1. Ca3PCl3 (space group Pm-3m): PBE0@PBE calculated largest spacing between adjacent energy levels near the Fermi level 3.672 eV, calculated energy gap between occupied and unoccupied states 3.672 eV
2. trigonal InAlP2 (indium aluminum phosphide) (space group P3m1, trigonal), Zn(Al), Zn doping level: 11.1%: DFT (PBEsol) calculated largest spacing between adjacent energy levels near the Fermi level 1.394 eV, calculated energy gap between occupied and unoccupied states 0.000 eV [experiment: In0.5Al0.5P (zincblende random alloy, F-43m): smallest direct gap = 2.6 eV (film, low-temperature optical absorption)]
3. rhombohedral GaAlSb2 (gallium aluminum antimonide) (space group R3m, rhombohedral), V(Sb)[0] (next to 1 Al and 3 Ga), cell size N_atoms = 28: PBE+D3(BJ) calculated largest spacing between adjacent energy levels near the Fermi level 0.247 eV, calculated energy gap between occupied and unoccupied states 0.000 eV
4. hexagonal LiRuN (lithium ruthenium nitride) (space group P6_3mc, hexagonal), +1.6% biaxial strain in the (0001) plane, indexed on the ordered cell: PBE0@PBE (remark: doubtful: the step to a band edge, which was taken from another method's bands, may not hold here) calculated largest spacing between adjacent energy levels near the Fermi level 1.443 eV, calculated energy gap between occupied and unoccupied states 1.443 eV
5. monoclinic SnCaSiO5 (space group C2/c, monoclinic), Ge(Sn), 1 of 4 replaced: HSE06@PBE calculated largest spacing between adjacent energy levels near the Fermi level 4.963 eV, calculated energy gap between occupied and unoccupied states 4.963 eV
6. wurtzite GaN (space group P63mc), neutral N interstitial, 36-atom cell: DFT (PBE) calculated largest spacing between adjacent energy levels near the Fermi level 0.672 eV, calculated energy gap between occupied and unoccupied states 0.000 eV [experiment: undoped GaN (wurtzite, P63mc): band gap = 3.42 eV (300 K)]
7. Ge2SSe, sheet: DFT (PBEsol) calculated largest spacing between adjacent energy levels near the Fermi level 1.244 eV, calculated energy gap between occupied and unoccupied states 1.244 eV
8. monoclinic PaCl5 (protactinium chloride) (space group C2/c, monoclinic): rVV10 calculated largest spacing between adjacent energy levels near the Fermi level 2.213 eV, calculated energy gap between occupied and unoccupied states 2.213 eV
9. cubic perovskite ZnRbF3 (space group Pm-3m, cubic), Al(Zn), 1 of 8 replaced: PW91 calculated largest spacing between adjacent energy levels near the Fermi level 3.823 eV, calculated energy gap between occupied and unoccupied states 0.000 eV
10. orthorhombic Ti3Hf3N4O6 (space group Amm2, orthorhombic), P(O) (next to 1 Hf and 2 Ti), 1 of 18 replaced: DFT (r2SCAN) calculated largest spacing between adjacent energy levels near the Fermi level 0.708 eV, calculated energy gap between occupied and unoccupied states 0.708 eV
11. rhombohedral NaTlO2 (sodium thallium oxide) (space group R-3m, rhombohedral), Cu(i)[0], cell size N_atoms = 28: PBE+D3(BJ) calculated largest spacing between adjacent energy levels near the Fermi level 0.358 eV, calculated energy gap between occupied and unoccupied states 0.000 eV
12. Ba2OI2 (space group Ibam), Se substituting for I, 12.5% Se: HSE06@PBE calculated largest spacing between adjacent energy levels near the Fermi level 2.249 eV, calculated energy gap between occupied and unoccupied states 1.631 eV, cell spin magnetic moment 1 Bohr magnetons, highest spin magnetic moment among all atomic sites 0.290 Bohr magnetons
13. Zn2SiO4 phase II, Ag(Zn), 1 of 8 replaced: HSE06@PBE calculated largest spacing between adjacent energy levels near the Fermi level 2.275 eV, calculated energy gap between occupied and unoccupied states 1.448 eV, cell spin magnetic moment 1 Bohr magnetons, highest spin magnetic moment among all atomic sites 0.393 Bohr magnetons [experiment: undoped Zn2SiO4 (willemite, R-3): band gap = 5.4 eV]
14. tetragonal Zn2SSe (space group P-4m2, tetragonal), V(Se)[0], biaxial ε_∥ = +3% on (001), 32 atoms/cell: HSE06@PBE calculated largest spacing between adjacent energy levels near the Fermi level 2.279 eV, calculated energy gap between occupied and unoccupied states 2.279 eV
15. orthorhombic GaB2As3 (space group Imm2, orthorhombic): DFT (r2SCAN) calculated largest spacing between adjacent energy levels near the Fermi level 0.780 eV, calculated energy gap between occupied and unoccupied states 0.780 eV
16. rhombohedral CdInAlO4 (cadmium indium aluminum oxide) (space group R3m, rhombohedral), Sn(Al), 1 of 4 replaced: RPBE calculated largest spacing between adjacent energy levels near the Fermi level 0.726 eV, calculated energy gap between occupied and unoccupied states 0.000 eV
17. tetragonal MgGeP2 (space group I-42d, tetragonal), V(Ge)[0], cell size N_atoms = 32: HSE06@PBE calculated largest spacing between adjacent energy levels near the Fermi level 1.470 eV, calculated energy gap between occupied and unoccupied states 1.470 eV [experiment: undoped MgGeP2 (sphalerite, F-43m): band gap = 2.0 eV]
18. tetragonal Cd2HgTe3 (cadmium mercury telluride) (space group I-4m2, tetragonal), V(Hg)[0], cell size N_atoms = 30: DFT (r2SCAN) calculated largest spacing between adjacent energy levels near the Fermi level 0.812 eV, calculated energy gap between occupied and unoccupied states 0.000 eV
19. monoclinic GeSiO4 (space group P2_1, monoclinic): HSE06@PBE calculated largest spacing between adjacent energy levels near the Fermi level 6.084 eV, calculated energy gap between occupied and unoccupied states 6.084 eV
20. triclinic Bi3Sb3Se4Te5 (space group P1, triclinic): hybrid DFT (HSE06) calculated largest spacing between adjacent energy levels near the Fermi level 0.660 eV, calculated energy gap between occupied and unoccupied states 0.660 eV
21. tetragonal HfGeO4 (space group I4_1/a, tetragonal), V(O)[0], cell size N_atoms = 24: DFT-LDA calculated largest spacing between adjacent energy levels near the Fermi level 2.888 eV, calculated energy gap between occupied and unoccupied states 2.888 eV
22. PtS2 (platinum sulfide), V(S)[0] in a sheet, +2% in-plane biaxial strain, 36-atom supercell: GFN1-xTB (tight binding) calculated largest spacing between adjacent energy levels near the Fermi level 0.778 eV, calculated energy gap between occupied and unoccupied states 0.778 eV
23. 2H-SiC (space group P6_3mc, hexagonal), B(Si), -0.75% biaxial strain in the (0001) plane, 1/18 doping: GFN1-xTB (tight binding) calculated largest spacing between adjacent energy levels near the Fermi level 2.304 eV, calculated energy gap between occupied and unoccupied states 0.000 eV [experiment: undoped SiC (2H, P63mc): band gap = 3.2 eV]
24. cubic Al3InN4 (aluminum indium nitride) (space group P-43m, cubic): DFT-LDA calculated largest spacing between adjacent energy levels near the Fermi level 2.637 eV, calculated energy gap between occupied and unoccupied states 2.637 eV
25. chalcopyrite GaAgTe2, Zn(Ga), 1 of 8 replaced: DFT (r2SCAN) calculated largest spacing between adjacent energy levels near the Fermi level 0.788 eV, calculated energy gap between occupied and unoccupied states 0.000 eV [experiment: undoped GaAgTe2 (chalcopyrite, I-42d): band gap = 1.32 eV (direct)]
26. trigonal PbCdI4 (lead cadmium iodide) (space group P3m1, trigonal), Au(Cd), 1 of 4 replaced: DFT-LDA calculated largest spacing between adjacent energy levels near the Fermi level 1.478 eV, calculated energy gap between occupied and unoccupied states 0.000 eV
27. cubic Al3GaN4 (aluminum gallium nitride) (space group Pm-3m, cubic), V(Ga)[0], cell size N_atoms = 32: HSEsol calculated largest spacing between adjacent energy levels near the Fermi level 4.380 eV, calculated energy gap between occupied and unoccupied states 0.000 eV [experiment: Al3GaN4 (alloy, P63mc): band gap = 5.2 eV (film, doped, 295 K, photoluminescence)]
28. orthorhombic GaAl2N3 (gallium aluminum nitride) (space group Cmc2_1, orthorhombic), Al(Ga)[0], cell size N_atoms = 24: HSE06@PBE calculated largest spacing between adjacent energy levels near the Fermi level 4.629 eV, calculated energy gap between occupied and unoccupied states 4.629 eV [experiment: GaAl2N3 (alloy, P63mc): band gap = 4.87 eV (film, optical transmittance and reflectance)]
29. chalcopyrite AgGaS2 (space group I-42d): DFT (PBE) calculated largest spacing between adjacent energy levels near the Fermi level 0.840 eV, calculated energy gap between occupied and unoccupied states 0.840 eV [experiment: band gap = 2.73 eV]
30. trigonal Mg3Sb2 (magnesium antimonide) (space group P-3m1, trigonal), V(Sb)[0], cell size N_atoms = 45: DFT (r2SCAN) calculated largest spacing between adjacent energy levels near the Fermi level 0.664 eV, calculated energy gap between occupied and unoccupied states 0.000 eV [experiment: undoped Mg3Sb2 (P-3m1): band gap = 0.82 eV (0 K)]
31. ZrTiO4 (space group P21/m): revPBE calculated largest spacing between adjacent energy levels near the Fermi level 3.536 eV, calculated energy gap between occupied and unoccupied states 3.536 eV [experiment: ZrTiO4 (alloy, Pbcn): band gap = 3.65 eV (diffuse reflectance at room temperature)]
32. Pb2ZrTiO6 (space group Pmm2), neutral Zr-on-Pb antisite, 30-atom cell: AM05 (remark: doubtful: the moment doesn't fit the electron count, so bands are partly filled on this k-mesh) calculated largest spacing between adjacent energy levels near the Fermi level 2.905 eV, calculated energy gap between occupied and unoccupied states 0.000 eV